{"formula": "In2GaSb3", "sg": "No. 119", "xc": "PET-OMAD-S (machine-learned potential)", "bulk modulus K [GPa]": 44}
{"formula": "In2Ga2As3Sb", "sg": "No. 8", "xc": "SevenNet-l3i5 (machine-learned potential)", "bulk modulus K [GPa]": 48}
{"formula": "wurtzite InAs", "sg": "No. 186", "xc": "AM05", "bulk modulus K [GPa]": 54, "experiment": "InAs (F-43m): bulk modulus = 57.94 GPa"}
{"formula": "Cr3MnSe4", "sg": "No. 10", "xc": "PET-OMat-S (machine-learned potential)", "remark": "not the ground state", "bulk modulus K [GPa]": 44}
{"formula": "RbLi6BiO6", "sg": "No. 166", "xc": "DFT-PBE", "bulk modulus K [GPa]": 79}
{"formula": "HgMg3S3Se", "sg": "No. 156", "xc": "SevenNet-0 (machine-learned potential)", "bulk modulus K [GPa]": 47}
{"formula": "rock-salt LaN", "sg": "No. 225", "xc": "DFT-PBE", "bulk modulus K [GPa]": 123, "experiment": "bulk modulus = 135.5 GPa (powder, high-pressure XRD)"}
{"formula": "ordered Ga0.75In0.25Sb", "sg": "No. 160", "xc": "PET-OMat-S (machine-learned potential)", "bulk modulus K [GPa]": 40}
{"formula": "ordered Ta0.4Nb0.6P", "sg": "No. 166", "xc": "PET-MAD-S 1.6 (machine-learned potential)", "bulk modulus K [GPa]": 154}
{"formula": "Mg2TiSiO6", "sg": "No. 146", "xc": "r²SCAN+D3(BJ)", "bulk modulus K [GPa]": 198}
{"formula": "rock-salt NbC", "sg": "Fm-3m", "case": "on the lattice of NbN", "xc": "SevenNet-l3i5 (machine-learned potential)", "bulk modulus K [GPa]": 347, "experiment": "unstrained NbC (Fm-3m): bulk modulus = 296 GPa"}
{"formula": "Ta2IrCo5", "sg": "No. 38", "xc": "MACE-MPA-0 (machine-learned potential)", "bulk modulus K [GPa]": 258}